Simulation summary

BeMg4Se5 in I-4, No. 82; PBEsol+D3(BJ); formation enthalpy -1.07 eV/atom
TaPd9Ga2 in I4/mmm, No. 139, ordered I4/mmm structure with 56% unlike-atom pairs; PET-OMat-S (machine-learned potential); ΔE vs. P4/mmm order 10.27 meV per atom
MnNi5Cu6 in Immm, No. 71, at a pressure of 6 GPa; r²SCAN; atomic volume 10.9 Å^3/atom
N in Immm, No. 71; HSE06+D3; theoretical smallest direct gap 9.728 eV; median photon energy hν for optical transitions 13.89 eV; vs experiment: N2 (Pa-3): optical gap 8.5 eV (film, 6 K, VUV absorption)
TlSe-type In0.5Ga0.5Te, under biaxial strain of -2% in the (100) plane; MACE-MPA-0 (machine-learned potential); elastic strain energy 4.083 meV per atom; mean in-plane stress σ∥ (positive = tensile) -1.064 GPa
AlIn3Se4 in Cm, P1 order with 0% unlike pairs; PET-MAD-S 1.6+D3(BJ) (machine-learned potential) (remark: doubtful: a label or description may not fit the structure that was computed); ΔE vs. Cm order 5.445 meV per atom
NaScAg2Cl6 in R3, No. 146; optPBE-vdW (remark: doubtful); direction-averaged hole mass mh (harmonic mean) 3.841 m_e; isotropic shear modulus μ (Hill approximation) 9.76 GPa; aggregate Young's modulus Y (VRH) 26.25 GPa; elastic stiffness coefficient c11 50.06 GPa; elastic stiffness coefficient c12 29.38 GPa
inverse perovskite Ti3InN, under biaxial strain of -1.2% in the (111) plane; r²SCAN; unit cell dimension a 4.178 angstrom; calculated density 6.205 g cm⁻³; mean nearest-neighbour distance 2.257 angstrom; shortest Ti–neighbor distance in the first coordination shell 2.089 angstrom; d_max from Ti to its first coordination shell 2.089 angstrom; strain perpendicular to the (111) plane 1.701 %; vs experiment: unstrained Ti3InN (Pm-3m): a = 4.19 Å (powder); unstrained Ti3InN (cubic, Pm-3m): density 6.15 g/cm³ (X-ray density)